First-principles data

## CdSnSTe (R3m)
DFT (PBE) results
lowest q = 0 optical phonon frequency ν_opt (minus sign if imaginary): 51.65 cm⁻¹

## AlGa2SbAs2 (P3m1)
PBE0 results
calculated minimum vertical band gap: 1.176 eV

## Ga2Pt (I4/mcm)
DFT (PBE) results
enthalpy of formation: -0.48 eV atom⁻¹

## AlZnScO4 (R3m), (0001) biaxial strain, ε = -3%
rigid-ion Morse (force field) results
energy difference ΔE with respect to the unstrained lattice: 19.87 meV per atom
average in-plane normal stress (+ tensile, − compressive): -10.48 GPa

## VTi2HfSe8 (Pmmm)
r2SCAN meta-GGA results
net spin moment: 0.10 Bohr magnetons per atom

## ilmenite-type silver bismuthate, (0001) biaxial strain, ε = -2.4%
DFT (PBEsol) results
energy difference ΔE with respect to the unstrained lattice: 8.858 meV per atom
average in-plane normal stress (+ tensile, − compressive): -4.036 GPa

## Na2MgSe2 (Ibam)
DFT (PBEsol) results
average electron effective mass: 0.21 mₑ

## Sr2NaO6Cl (Fm-3m)
MACE-MPA-0 (machine-learned potential) results
enthalpy of formation: -1.21 eV atom⁻¹

## titanium(IV) oxide (Fd-3m), (001) biaxial strain, ε_∥ = +2.4%, ε_⊥ = 0
GFN1-xTB (tight binding) results
remark: doubtful
direction-averaged hole mass m_h (harmonic mean): 2.403 mₑ
expt.: unstrained TiO2 (anatase, I41/amd): hole mass 0.8 m_e

## strontium zirconium trioxide (R3m)
HSE06 hybrid DFT results
calculated minimum vertical band gap: 5.523 eV

## NiLa2O4 (Fmmm), +4.5% shear, axes [001] and [110]
DFT (PBEsol) results
largest local magnetic moment (spin contribution): 1.156 Bohr magnetons
energy difference ΔE with respect to the unstrained lattice: 5.720 meV per atom
τ: 3.135 GPa
expt.: unstrained NiLa2O4 (P42/ncm): ordered moment 1.7 μB (for Ni, roughly)

## LiLaH2F2 (R3m), at 8 GPa
DFT (PBEsol) results
ρ: 4.854 g/cm³
avg. NN distance r_NN: 1.974 angstrom
average La-site bond length (8 nearest neighbors): 2.314 angstrom

## PtPd2Li2SN8 (C2/m), +2.25% shear, axes [010] and [001]
PW91 results
calculated band gap: 0.00 eV

## red copper oxide (Fm-3m)
PBE+D4 results
density of electronic states g(E) within roughly 0.2 eV on either side of the Fermi level: 1.024 states/eV per atom
average Fermi velocity: 1.223 10⁵ m/s

## Ga2SeS (P-6m2)
PBE+D3(BJ) results
unit-cell edge length a: 3.680 angstrom
c-axis lattice parameter: 15.66 angstrom
ρ: 4.529 g/cm³
avg. NN distance r_NN: 2.406 angstrom

## TiZr6Te2 (P-62m)
SevenNet-0 (machine-learned potential) results
average volume per atom: 22.4 Å^3/atom

## SnGe (Imm2), (010) biaxial strain, ε = +2%
r2SCAN meta-GGA results
energy difference ΔE with respect to the unstrained lattice: 7.043 meV per atom
average in-plane normal stress (+ tensile, − compressive): 1.882 GPa

## TiZr3N2 (Pm)
PET-MAD-S 1.6 (machine-learned potential) results
average volume per atom: 15.1 Å^3/atom

## AlB3N3P (Imm2)
r2SCAN meta-GGA results
calculated band gap: 1.50 eV

## iron monoxide (P42/mmc)
r2SCAN meta-GGA results
remark: not the ground state
density of electronic states g(E) within roughly 0.2 eV on either side of the Fermi level: 0.507 states/eV per atom
average Fermi velocity: 2.469 10⁵ m/s
spin polarisation in the vicinity of the Fermi level: -68.58 %
largest local magnetic moment (spin contribution): 3.604 Bohr magnetons
expt.: FeO (Fm-3m): ordered moment 4.03 μB (for Fe, for the composition Fe₀.₉₉O, at 8 K, by neutron diffraction, on a powder)

## ZnCs3Cl5 (I4/mcm), uniaxially strained by +1% along [100]
DFT (PBEsol) results
average electron effective mass: 0.42 mₑ

## V2NbO6 (P-3m1)
MACE-MPA-0 (machine-learned potential) results
bulk modulus B_0: 222 GPa

## MnPS3 (C2/m), +5.4% shear strain between [010] and [100]
DFT-LDA results
net spin moment: 0.00 Bohr magnetons per atom

## Co3Sc2Si5 (C2/c)
DFT (PBE) results
unit-cell edge length a: 10.44 angstrom
b: 11.23 angstrom
c-axis lattice parameter: 5.341 angstrom
cell angle beta (conventional cell): 118.1 °

## Ni3Co3MoTa (Pm)
EAM (force field) results
average volume per atom: 12.1 Å^3/atom

## NiPd2CoGe4 (Pm)
DFT-LDA results
shortest Ni–neighbor distance in the first coordination shell: 2.393 angstrom
largest Ni–ligand distance in the first coordination shell: 2.887 angstrom

## Na2TiWO6 (R3), -1% uniaxial strain along [11-20]
DFT (PBEsol) results
calculated band gap: 2.04 eV

## Al3CuPt (P3m1), (0001) biaxial strain, ε_∥ = +2%, ε_⊥ = 0
DFT (PBE) results
avg. NN distance r_NN: 2.507 angstrom
shortest Al–neighbor distance in the first coordination shell: 2.468 angstrom
largest Al–ligand distance in the first coordination shell: 3.161 angstrom

## Al2PCl2Br (P2/m), +3% shear, axes [001] and [010]
DFT-LDA results
energy difference ΔE with respect to the unstrained lattice: 0.847 meV per atom
τ: 0.366 GPa

## Sn2SSe, sheet
WC results
lowest q = 0 optical phonon frequency ν_opt (minus sign if imaginary): 36.34 cm⁻¹

## zinc germanium dinitride (R3m)
SevenNet-0 (machine-learned potential) results
Hill-averaged shear modulus G_H: 66.13 GPa
isotropic Young's modulus in the Voigt–Reuss–Hill (VRH) scheme: 173.8 GPa
second-order elastic constant C11: 259.5 GPa
second-order elastic constant C12: 116.2 GPa
second-order elastic constant C13: 88.61 GPa
second-order elastic constant C33: 296.3 GPa

## Al2Ga6P7As (P3m1), (0001) biaxial strain, ε = +1.5%
PET-OMat-S (machine-learned potential) results
energy difference ΔE with respect to the unstrained lattice: 5.269 meV per atom
average in-plane normal stress (+ tensile, − compressive): 2.547 GPa